Simulation summary

α-MoSi2; revPBE; elastic constant C33 484 GPa; elastic constant C44 191 GPa; elastic constant C66 185 GPa; vs measured: C33 = 514.5 GPa, C44 = 204.2 GPa, C66 = 193.6 GPa
211 MAX phase AlNb2C; DFT (r2SCAN); formation energy from the elements -0.60 eV/atom
InSb2S4Cl [No. 12], cell and ions relaxed in r2SCAN+rVV10; B3LYP; calculated minimum vertical gap between the valence and conduction bands 2.66 eV; vs measured: band gap = 1.8 eV (UV-vis diffuse reflectance)
ilmenite TiMgO3; PBEsol, at 300 K with vibrations, on the crystal relaxed again in that; volume per atom 10.3 Å^3/atom; vs measured: volume = 10.26 Å³/atom (diffraction)